Crystal	Symmetry	System	Functional	Result	experiment
zinc-blende GaSb	#216	-	GGA-PBE	lattice parameter along the a axis 6.215 Å; crystal density 5.299 g/cc; mean nearest-neighbor separation 2.691 Å; separation of the closest pair of atoms 2.691 Å	a = 6.096 Å (300 K), density = 5.66 g/cm³ (sphalerite)
YScAlN3	#156	-	GGA-PBEsol	lattice parameter along the a axis 3.180 Å; length of lattice vector c 7.704 Å; crystal density 4.992 g/cc; mean nearest-neighbor separation 2.210 Å; separation of the closest pair of atoms 2.142 Å	-
ordered In0.25Ga0.5Al0.25P	#8	-	r²SCAN	lattice parameter along the a axis 14.62 Å; unit-cell edge length b 3.925 Å; length of lattice vector c 6.797 Å; interaxial angle β in the conventional cell 117.6 degrees	-
HfTi2N3	#71	-	GGA-PBE	lattice parameter along the a axis 3.088 Å; unit-cell edge length b 4.362 Å; length of lattice vector c 9.250 Å	-
ordered GaTe0.25Se0.75	#10	-	PBE+D3(BJ)	lattice parameter along the a axis 6.657 Å; unit-cell edge length b 3.863 Å; length of lattice vector c 16.18 Å; crystal density 5.136 g/cc; mean nearest-neighbor separation 2.489 Å; interaxial angle β in the conventional cell 90.82 degrees	-
C15 ScIr2	#227	scandium-site gadolinium (GdSc), 1 in 8	GGA-PBEsol	lattice parameter along the a axis 7.355 Å; average nearest-neighbor distance at the 16-coordinate dopant site 3.119 Å; relative change in mean atomic volume 1.061 %	-
MnB2	P6/mmm	Zr substituting for Mn, 1 in 8	GGA-PBEsol	lattice parameter along the a axis 2.997 Å; length of lattice vector c 3.031 Å; average nearest-neighbor distance at the 12-coordinate dopant site 2.363 Å; relative change in mean atomic volume 5.068 %	-
HfZrTiN3	#156	nitrogen-site fluorine (FN) (site 4 of 6), 16.7% F	LDA	lattice parameter along the a axis 3.112 Å; length of lattice vector c 16.80 Å; average nearest-neighbor distance at the 6-coordinate dopant site 2.503 Å; relative change in mean atomic volume 10.42 %	-
V2N3	#164	vanadium-site nickel (Ni_V), 1 in 14	GGA-PBEsol	lattice parameter along the a axis 2.779 Å; length of lattice vector c 6.206 Å; average nearest-neighbor distance at the 6-coordinate dopant site 2.097 Å; relative change in mean atomic volume 0.074 %	-
SrAg2Hg	Cmcm	-	GGA-PBE	lattice parameter along the a axis 4.872 Å; unit-cell edge length b 11.21 Å; length of lattice vector c 7.434 Å; crystal density 8.248 g/cc; mean nearest-neighbor separation 2.987 Å; separation of the closest pair of atoms 2.819 Å	-
LiCaSb	P4/nmm	Se substituting for Sb, under +1% of biaxial strain in the (001) plane (on the ordered crystal's own axes), 1 in 8	GGA-PBEsol	lattice parameter along the a axis 4.525 Å; length of lattice vector c 7.122 Å; average nearest-neighbor distance at the 9-coordinate dopant site 3.047 Å; relative change in mean atomic volume -1.117 %	-
InAl3As4	R3m	Sn substituting for As (site 4 of 4), 25% Sn	GGA-PBE	lattice parameter along the a axis 4.107 Å; length of lattice vector c 42.94 Å; average nearest-neighbor distance at the 4-coordinate dopant site 2.803 Å; relative change in mean atomic volume 4.725 %	-
ordered Sn0.5Ge0.5O2	#65	-	GGA-PBE	lattice parameter along the a axis 6.527 Å; unit-cell edge length b 6.645 Å; length of lattice vector c 3.086 Å	-
beta-BiI	#12	-	r²SCAN+D3(BJ)	lattice parameter along the a axis 14.92 Å; unit-cell edge length b 4.368 Å; length of lattice vector c 10.69 Å	a = 14.251, b = 4.43, c = 19.976 Å (single crystal, 300 K, single-crystal X-ray diffraction, on the paper's own axes)
ScNb3Re2	#8	scandium-site zirconium (ZrSc), 1 in 6	GGA-PBE	lattice parameter along the a axis 9.310 Å; unit-cell edge length b 5.303 Å; length of lattice vector c 5.476 Å; average nearest-neighbor distance at the 16-coordinate dopant site 3.187 Å; relative change in mean atomic volume 0.101 %	-
ordered Zr0.25Ti0.75O2	#6	titanium-site gallium (GaTi) (site 1 of 3), 1 in 6	GGA-PBEsol	lattice parameter along the a axis 6.137 Å; unit-cell edge length b 3.824 Å; length of lattice vector c 9.033 Å; average nearest-neighbor distance at the 5-coordinate dopant site 1.927 Å; relative change in mean atomic volume 0.786 %	-
zinc-blende Si0.5Ge0.5	#216	-	GGA-PBEsol	lattice parameter along the a axis 5.541 Å; crystal density 3.933 g/cc; mean nearest-neighbor separation 2.399 Å; mean nearest-neighbour (NN) distance of germanium for a coordination number of 4 2.399 Å	-
Sn2GeSTe2	#156	-	GGA-PBE	lattice parameter along the a axis 4.288 Å; length of lattice vector c 10.91 Å	-
In2GaP3	P3m1	-	GGA-PBEsol	lattice parameter along the a axis 4.053 Å; length of lattice vector c 9.962 Å; crystal density 4.598 g/cc; mean nearest-neighbor separation 2.447 Å; separation of the closest pair of atoms 2.352 Å	-
Al2TaNbN4O2	P1	C substituting for N (site 2 of 4), 6.25% C	GGA-PBE	lattice parameter along the a axis 5.486 Å; unit-cell edge length b 5.833 Å; length of lattice vector c 5.850 Å; average nearest-neighbor distance at the 3-coordinate dopant site 1.983 Å; relative change in mean atomic volume 0.956 %	-
ordered InP0.8As0.2	#119	-	GGA-PBE	lattice parameter along the a axis 4.249 Å; length of lattice vector c 29.98 Å	-
stannite Cu2MnSnS4	I-42m	-	GGA-PBE	lattice parameter along the a axis 5.511 Å; length of lattice vector c 10.89 Å	a = 5.548 Å (tetragonal)
Ga3Al2AsSb4	Imm2	Se substituting for Sb (site 2 of 4), 25% Se	GGA-PBEsol	lattice parameter along the a axis 4.369 Å; unit-cell edge length b 4.283 Å; length of lattice vector c 28.60 Å; average nearest-neighbor distance at the 4-coordinate dopant site 2.527 Å; relative change in mean atomic volume -3.263 %	-
Hf2ZrCN2	#164	-	r²SCAN	lattice parameter along the a axis 3.239 Å; length of lattice vector c 7.928 Å	-
monoclinic Cr5Te8	#12	-	GGA-PBEsol	lattice parameter along the a axis 11.88 Å; unit-cell edge length b 7.752 Å; length of lattice vector c 8.900 Å	-
LiHS	#40	-	GGA-PBEsol	lattice parameter along the a axis 6.106 Å; unit-cell edge length b 5.516 Å; length of lattice vector c 5.419 Å	a = 6.157, b = 5.618, c = 5.515 Å (diffraction, on the paper's own axes)
CaCl2-type TiO2	#58	under -1.2% of biaxial strain in the (100) plane	GGA-PBEsol	lattice parameter along the a axis 4.539 Å; unit-cell edge length b 4.664 Å; length of lattice vector c 2.907 Å	-
ordered Mg0.25Cd0.25Zn0.5O	#6	zinc-site indium (InZn) (site 2 of 2), 25% In	GGA-PBEsol	lattice parameter along the a axis 5.494 Å; unit-cell edge length b 3.359 Å; length of lattice vector c 5.848 Å; average nearest-neighbor distance at the 4-coordinate dopant site 2.094 Å; relative change in mean atomic volume 4.817 %	-
monoclinic Li2ZrO3	C2/c	Zn substituting for Li (site 2 of 2), 1 in 12	GGA-PBE	lattice parameter along the a axis 5.383 Å; unit-cell edge length b 9.154 Å; length of lattice vector c 5.406 Å; average nearest-neighbor distance at the 6-coordinate dopant site 2.194 Å; relative change in mean atomic volume -0.043 %	-
CdI2-type SnSe2	-	-	PBE+D3(BJ)	lattice parameter along the a axis 3.841 Å; length of lattice vector c 6.008 Å; crystal density 5.984 g/cc; mean nearest-neighbor separation 2.731 Å; average spacing between adjacent layers 6.008 Å	a = 3.811 Å (CdI2 type (C6)), density = 6.01 g/cm³ (trigonal)
Nb4NiSi	P4/mcc	Cu substituting for Ni, 1 in 4	GGA-PBEsol	lattice parameter along the a axis 6.168 Å; length of lattice vector c 4.933 Å; average nearest-neighbor distance at the 10-coordinate dopant site 2.591 Å; relative change in mean atomic volume 0.326 %	-
ordered In0.2Ga0.8As	#82	gallium-site beryllium (BeGa), 25% Be	GGA-PBEsol	lattice parameter along the a axis 8.880 Å; length of lattice vector c 5.652 Å; average nearest-neighbor distance at the 4-coordinate dopant site 2.250 Å; relative change in mean atomic volume -5.915 %	-